First-principles data

α-GaN (10-10) surface, 11.2 Å film
functional: revPBE+D3(BJ)
EA: 3.99 eV
expt.: electron affinity 4.06 eV ((10-10) face, scanning tunnelling spectroscopy in vacuum)

anatase-type O₂Sn (001) surface, 15.6 Å film
functional: LAK
EA: 6.28 eV
expt.: O2Sn (phase not stated): electron affinity 4.3 eV (conduction band minimum relative to vacuum)

rhombohedral MoSTe (R3m), nanosheet, 2 layers
functional: LDA
remark: doubtful
EA: 3.59 eV

monoclinic BiGe₂SbTe₅ (010) surface (Cm), 12.3 Å film
functional: HSE06@PBE
remark: doubtful: differences from other cells or methods may come from unequal k-meshes, smearings or other settings
EA: 3.85 eV

S₄SnZr, nanosheet
functional: PBEsol
EA: 6.29 eV

δ-GaSe (P63mc), sheet, 1 layer
functional: r2SCAN+D3(BJ)-ATM
EA: 3.49 eV
expt.: GaSe (phase not stated): electron affinity 3.35 eV

rhombohedral Cl₃Cr (R-3), nanosheet, 2 layers
functional: rev-vdW-DF2
EA: 5.04 eV

rhombohedral ordered In₀.₆Al₀.₄As₀.₄Sb₀.₆ (11-20) surface (R3m), 4.4 Å film
functional: PBE
EA: 3.73 eV

monoclinic Al₂O₇Si₂ (001) surface (C2/c), 13.2 Å film
functional: optB88-vdW
EA: 2.25 eV

KBiS2 (R-3m), (11-20) surface, 8.2 Å film
functional: LDA
EA: 2.69 eV

cubic BrRb (110) surface (Pm-3m), 11.2 Å film
functional: RPBE
EA: 1.25 eV

rhombohedral CaMgS₂ (10-10) surface (R-3m), 5.6 Å film
functional: PBE+D3
EA: 2.55 eV